Computed values

Task: estimate the HSE result for a thin film exposing the (11-20) face of LaAg2Zn (~11 Å thick, indexed on the ordered crystal's axes, outermost Ag replaced by Li).
Answer: electronic DOS in a window of about ±0.2 eV centered on the Fermi energy 0.764 states/eV per atom

Q: What does vdW-DF-cx give for Bi_Se in Ta2CrS5Se (#8) (substituted fraction x = 1/4)?
A: The electronic DOS in a window of about ±0.4 eV centered on the Fermi energy is 0.465 states/eV per atom, the spin polarization ratio near the Fermi energy is -26.06 %, the net spin magnetisation per cell is 5.879 μB and the largest single-site spin moment (m_max) is 2.048 μB.

Q: What does r²SCAN give for Pd substituting for Au in NiAu2 (I4/mmm) (1 in 18)?
A: The electronic DOS in a window of about ±0.4 eV centered on the Fermi energy is 0.817 states/eV per atom and the largest single-site spin moment (m_max) is 0.801 μB.

Q: What does r²SCAN+rVV10 give for Sb2Se2Te (#160)?
A: The a is 4.117 angstrom and the c-axis length is 29.58 angstrom.
In the lab, Sb2Se2Te (R3m) shows a = 4.112, c = 29.495 Å (diffraction).

Q: What does r²SCAN give for Zn substituting for Al in Sr3Pt4Al4 (I-42m) (1 in 12)?
A: The substitution energy E_sub is 0.67 eV.

Task: estimate the PBEsol+DMFT result for CaFePN(1 0 0) surface (#129) (3.6 Å thick layer).
Answer: largest local d moment surviving at long times in the paramagnet 1.540 μB, largest instantaneous d-shell magnetic moment 2.145 μB and quasiparticle mass renormalization 4.020

Q: What does GGA-PBEsol give for Va_Zn^{×} in MgCdZnO3 (#115) (48-atom supercell)?
A: The net spin magnetisation per cell is 2 μB and the largest single-site spin moment (m_max) is 0.357 μB.

Task: estimate the SevenNet-l3i5 (machine-learned potential) result for Ga_Si in IrPtSi4 (#70) (substituted fraction x = 1/16) (remark: doubtful: it relaxed to a cell whose proportions differ from the given one's by over 8%).
Answer: substitution energy E_sub -0.05 eV

Task: estimate the GGA-PBEsol result for Cs2PuCl6 (P-3m1).
Answer: largest single-site spin moment (m_max) 3.954 μB

Task: estimate the vdW-DF3-opt2 result for Ag3Cu(10-10) surface (#166) (8.1 Å thick layer) (remark: doubtful: it includes the strain energy of another functional's geometry).
Answer: specific surface energy 1.17 J m⁻²

Task: estimate the GGA-PBEsol result for Mg_Sc (site 2 of 3) in Y2Sc3AlN6 (#5) (substituted fraction x = 1/12).
Answer: computed widest band gap in the vicinity of the Fermi level 0.466 eV and computed electronic gap between occupied and empty levels 0.000 eV

Task: estimate the r²SCAN result for a (100) film of CaCo4As2 (about 14 Å thick (on the ordered crystal's own axes)) (remark: doubtful).
Answer: WF 4.59 eV